First-principles data

According to DFT-PBEsol, fluorite calcium fluoride has a mean atomic volume of 13.3 A^3/atom. In the lab, CaF2 (Fm-3m) shows a volume of 13.50 Å³/atom (100 K, diffraction).
According to DFT-r2SCAN, Ti5V3Si8 [No. 65] (+3% [001] uniaxial strain, lateral dimensions fixed) has a ⟨d_NN⟩ of 2.573 Å, a shortest Si–X distance (X in the first shell) of 2.546 Å and a maximum first-shell Si–neighbour separation r_max of 2.881 Å.
At the DFT (LDA) level, Ta2O5 [Cmmm] (-0.5% biaxial strain in the (010) plane) shows an a of 3.802 Å, a unit cell dimension b of 12.99 Å, a lattice parameter c of 3.829 Å, a ρ of 7.759 g/cm3, a ⟨d_NN⟩ of 1.923 Å and a shortest Ta–X distance (X in the first shell) of 1.895 Å. Experimentally, unstrained Ta2O5 (α, orthorhombic (low)) has a density of 8.3 g/cm³.
At the r2SCAN+rVV10 level, TaW3 [No. 10] shows a mean atomic volume of 16.1 A^3/atom.